Calculated properties

tetragonal HfO3Sr (I4/mcm) | MACE-MPA-0+D3(BJ) (machine-learned potential) | volume 14 Å³ per atom
ordered PdGe0.5Si0.5 (Pmc2_1) | GGA-PBEsol | volume 15 Å³ per atom
Al6As4BiSb (C222) | PET-OMat-S (machine-learned potential) | volume 26 Å³ per atom
Na3LiO2 (Pn-3m) | GGA-PBEsol | volume 13 Å³ per atom
half-Heusler MgPtSb | PET-OMAD-S (machine-learned potential) | volume 21 Å³ per atom
ordered In0.5Al0.5P (Pmn2_1) | PBE+D3(BJ) | volume 23 Å³ per atom
Cs2ZrPAs (Immm) | GGA-PBE | volume 41 Å³ per atom
In4GaAlN6 (Cm) | GFN1-xTB (tight binding) | volume 16 Å³ per atom
CdHgSSe (Pmm2) | GGA-PBE | volume 28 Å³ per atom
HfO8Si2Sn (Imm2) | GGA-PBE | volume 10 Å³ per atom
K4O4Pb (P-1) | GGA-PBEsol | volume 21 Å³ per atom; vs experiment: volume 20.79 Å³/atom (diffraction)
GaIn2O6Sc (R3) | LDA | volume 11 Å³ per atom
Al6Co2Ni (P-31m) | PET-OMat-S (machine-learned potential) | volume 14 Å³ per atom
N3Sc2Y (C2/m) | r²SCAN | volume 12 Å³ per atom
GaInO3 (R3c) | PBEsol+D3(BJ) | volume 11 Å³ per atom; vs experiment: GaInO3 (P63/mmc): volume 11.42 Å³/atom (diffraction)
MnSTe (Pca2_1) | MACE-MPA-0 (machine-learned potential) | volume 20 Å³ per atom
wurtzite MgO (P6_3mc) | GGA-PBE | volume 12 Å³ per atom; vs experiment: MgO (Fm-3m): volume 9.28 Å³/atom (77 K, diffraction)
monoclinic CNa2O3 | GGA-PBE | volume 12 Å³ per atom; vs experiment: volume 11.39 Å³/atom (110 K, diffraction)
Al3IrRh2 (P-3m1) | MACE-MPA-0 (machine-learned potential) | volume 14 Å³ per atom
GeSi2N4 (P21/m) | PET-MAD-S 1.6 (machine-learned potential) | volume 11 Å³ per atom
C2Hf3N (I4/mmm) | AM05 | volume 12 Å³ per atom
hcp La (P6_3/mmc) | MACE-MPA-0 (machine-learned potential) | volume 37 Å³ per atom; vs experiment: La (Fm-3m): volume 37.13 Å³/atom (diffraction)
Cl6HfKRb (F-43m) | GGA-PBE | volume 31 Å³ per atom
Al4O8Si (C2/m) | SevenNet-0 (machine-learned potential) | volume 10 Å³ per atom